Simulation summary

According to DFT-HSE06, a (001)-oriented surface of rock-salt LuN (14.3-Å-thick slab) has an EA of 2.67 eV. Measurements on WO3 (P4/ncc) find a volume of 13.74 Å³/atom (diffraction). At the DFT-PBE level, tetragonal WO3 in P4/ncc shows a cell volume per atom of 14.2 Å^3/atom. According to optB88-vdW, a two-dimensional structure of rhombohedral InSe in R3m (1L nanosheet) has a cleaving energy of 0.28 J/m2. At the DFT-PBE level, a (010)-oriented surface of monoclinic HMoV in Cm (7.9-Å-thick slab) shows an average DOS within approximately ±0.2 eV of the Fermi level of 0.632 states/eV per atom. At the DFT-r2SCAN level, a neutral missing Ti atom in delta-NTi (32-atom simulation cell) shows an average DOS within approximately ±0.4 eV of the Fermi level of 0.418 states/eV per atom. According to PET-MAD-S 1.6 (machine-learned potential), Hf3ZrO8 in Amm2 has a cell volume per atom of 11.2 Å^3/atom. At the DFT-PBE level, a two-dimensional structure of Al2GaIn3Se6 shows a calculated band gap of 1.65 eV. According to DFT-PBEsol, hexagonal H6InO6Y in P-6 has a cell volume per atom of 8.4 Å^3/atom.